With r2SCAN, we obtain for monoclinic NbAs2 (C2/m) ((100) plane strained biaxially by -3%) a strain-induced change in total energy of 29.70 meV per atom and a mean in-plane stress σ_∥ (positive = tensile) of -8.778 GPa. Calculations on monoclinic AlGa7N8 (Cm) with r2SCAN yield a shortest Al–X distance (X in the first shell) of 1.897 Å and a first-shell Al bond distance (max.) of 1.907 Å. With PBEsol, we obtain for tetragonal Hf2GeSiO8 (I-4) ((001) plane strained biaxially by +1%) a mean atomic volume of 10 Å³/atom. Calculations on tetragonal Ga2Sc2YN5 (I4/mmm) with LDA (remark: doubtful: the gap is so narrow that the bands may be crossed or inverted) yield a calculated VBM–CBM gap of 0.1 eV. With MACE-MPA-0 (machine-learned potential), we obtain for hexagonal Au2Mo (P6/mmm) a lowest zone-center optical phonon frequency (negative if imaginary) of 36.21 cm^-1. Calculations on tetragonal CuRuTaMg (P4/nmm) with r2SCAN yield a near-Fermi-level density of states (DOS, window half-width ≈ 0.4 eV) of 0.544 states/eV per atom and an energy relative to the ordered F-43m structure of -96.93 meV per atom. Experimentally, ZnBa2S3 (Pnma) has a band gap of 3.18 eV (powder, optical absorption spectrum). Calculations on orthorhombic ZnBa2S3 (Pnma) with GW (G0W0@r2SCAN) yield a calculated VBM–CBM gap of 3.2 eV. With PBEsol, we obtain for tetragonal MoCs2Cl4IBr (I4mm) a total magnetic moment per atom of 0.2 μB/atom. With HSE06+BSE, we obtain for triclinic KRbH2S2O6 (P1) (+3% strain along [001], no Poisson relaxation) an E_B of the lowest-lying direct exciton of 2.318 eV, a spectral position of the lowest-energy bright exciton of 4.304 eV and an index of refraction n at a wavelength of 589 nm accounting for electron-hole attraction of 1.671. With PET-MAD-S 1.6 (machine-learned potential), we obtain for cubic Hf4BC3 (Pm-3m) (uniaxial [111] strain of +2.4%) a mean atomic volume of 13 Å³/atom. Calculations on InGaAl8As4P6 (Pm) with PET-MAD-S 1.6 (machine-learned potential) yield a formation energy from the elements of -0.6 eV atom⁻¹. Calculations on orthorhombic W2TaB4 (Immm) with PBEsol yield a bulk modulus K of 346 GPa. In the lab, ZnLi2GeSe4 (monoclinic, Pc) shows a band gap of 1.86 eV. Calculations on orthorhombic ZnLi2GeSe4 (Pmn2_1) with evGW0@r2SCAN yield a calculated minimum direct energy gap of 3.086 eV. With N12, we obtain for trigonal TiTa2SiC4 (P3m1) a near-Fermi-level density of states (DOS, window half-width ≈ 0.2 eV) of 0.481 states/eV per atom. With r2SCAN, we obtain for tetragonal CoCaSb2 (P4/nmm) (at 8 GPa) a near-Fermi-level density of states (DOS, window half-width ≈ 0.2 eV) of 0.499 states/eV per atom, a spin polarization near E_F of -2.47 %, a maximum spin magnetic moment on a single atom of 0.841 μ_B and an orbital magnetic moment of the most magnetic element of 0.041 μ_B. Calculations on 9R-BaRuO3 (R-3m) (-2% biaxial strain in the (0001) plane) with r2SCAN yield a near-Fermi-level density of states (DOS, window half-width ≈ 0.4 eV) of 0.573 states/eV per atom, a strain-induced change in total energy of 9.021 meV per atom and a mean in-plane stress σ_∥ (positive = tensile) of -5.081 GPa.